Task: estimate the HSE06 result for cubic antiperovskite Ca$_3$SiO.
Answer: calculated bandgap energy 0.5 eV
Experiment gives Ca3SiO (Pnma) a band gap of 0.87 eV (powder, diffuse reflectance).

Task: estimate the r2SCAN+D4 result for triclinic P$_6$S$_{19}$ (P1, No. 1).
Answer: density 1.98 g/cm³ and decomposition energy ΔE$_d$ (compound minus competing phases) 156 meV/atom

Q: What does HSE06 give for orthorhombic Na$_2$PtS$_2$ (Cmc2$_1$, No. 36)?
A: The enthalpy of formation is -1.0 eV per atom.

Q: What does PBE give for cubic Ca$_3$AsN (Pm-3m, No. 221)?
A: The density is 3.21 g/cm³ and the cohesion energy is 3.88 eV per atom.

Task: estimate the HSE06 result for PtI2 (I41/a).
Answer: calculated smallest direct gap 2.13 eV

Task: estimate the HSE06 result for monoclinic Co$_2$O$_3$ (C2/m, No. 12).
Answer: HSE06 band gap 2.72 eV
In experiments on Co2O3 (phase not stated), the band gap is 1.8 eV (approximate value).

Task: estimate the r2SCAN result for monoclinic NaCuFe$_2$Te$_4$ (Cm, No. 8).
Answer: mean atomic volume 30 Å^3/atom

Task: estimate the PBEsol+DMFT at 600 K with U = 1 eV, J = 0.1 eV and no U on the anions, paramagnetic result for orthorhombic Cu(AsF$_6$)F (Imma, No. 74) (u: 1.0, j: 0.1, double counting: following, kelvin: 600).
Answer: m*/m$_{band}$ (DMFT) 1.2, coefficient of the T-linear electronic heat capacity per formula unit in DMFT 5.1 mJ/(mol K²), largest long-lived local moment along one axis in paramagnetic DMFT 0.3 Bohr magnetons and maximum root-mean-square z component of the instantaneous local moment in DMFT 0.75 Bohr magnetons

Q: What does r2SCAN+rVV10 give for Cs3Au3Sb2 (R-3m)?
A: The energy released on O$_2$ uptake is 5.32 eV per molecule and the first-step O$_2$ uptake by mass is 1.9 %.

Task: estimate the r2SCAN+rVV10 result for KNa2BN2 (I4/mmm).
Answer: calculated bandgap energy 2.5 eV

Task: estimate the r2SCAN+rVV10 result for Cs2Li2Hg3S5 (Cm).
Answer: density 5.52 g/cm³, decomposition energy ΔE$_d$ (compound minus competing phases) 71 meV/atom and cohesion energy 2.74 eV per atom

Task: estimate the r2SCAN result for monoclinic GeP (C2/m).
Answer: density 3.78 g/cm³, decomposition energy ΔE$_d$ (compound minus competing phases) -13 meV/atom and cohesion energy 3.66 eV per atom
Measurements on GeP (tetragonal high-pressure phase (distorted NaCl), quenched, I4mm) find a density of 4.9 g/cm³ (X-ray density).

Task: estimate the r2SCAN+rVV10 result for cubic FrCs$_2$Bi (Fm-3m, No. 225).
Answer: calculated bandgap energy 0.7 eV

Q: What does PBEsol give for alpha″-Fe$_8$N?
A: The smallest principal value of the phonon-limited resistivity tensor at 300 K is 25.28 micro-ohm cm, the mean spin polarization of the phonon-limited electrical conductivity is 48 %, the magnitude of the average transport spin polarization (electron–phonon scattering only) is 48 % and the maximum spin polarization of the phonon-limited current over all directions is 55 %.

Task: estimate the PBE result for orthorhombic Rb$_2$NiS$_2$ (Immm, No. 71).
Answer: calculated bandgap energy 0.6 eV

Task: estimate the r2SCANh result for MgCdB2O5 (Pc).
Answer: enthalpy of formation -2.4 eV per atom

Task: estimate the HSE06 result for cubic Cs$_2$SnI$_6$ (Fm-3m, No. 225).
Answer: calculated smallest direct gap 0.78 eV

Q: What does PBEsol+DMFT at 600 K with a fixed double counting give for cubic Co$_3$PdH (Pm-3m, No. 221) (double counting: fixed, kelvin: 600)?
A: The magnetic-ion contribution to the states at the poorer edge of the DMFT gap (0 if there is no gap or a wide band sets it) is 0.0 % and the average long-lived magnetic moment of the Co atoms from DMFT is 1.2 Bohr magnetons.

Q: What does PBE give for hexagonal TmPtAl (P-62m, No. 189) (remark: 4f moments left out)?
A: The net magnetization is 0.0 Bohr magnetons per atom.

Q: What does r2SCANh give for LiCaTaS4 (I-4)?
A: The enthalpy of formation is -1.5 eV per atom.

Task: estimate the PBE0 result for orthorhombic NaClO$_4$.
Answer: calculated bandgap energy 8.6 eV

Q: What does r2SCAN+rVV10 give for K2FeSbSe4 (C2/m)?
A: The enthalpy of formation is -0.8 eV per atom.

Q: What does PBE give for trigonal NiMnTeO$_6$ (P312, No. 149)?
A: The calculated smallest direct gap is 1.11 eV.

Q: What does r2SCAN give for rhombohedral KRhO$_2$ (R-3m, No. 166)?
A: The enthalpy of formation is -1.3 eV per atom.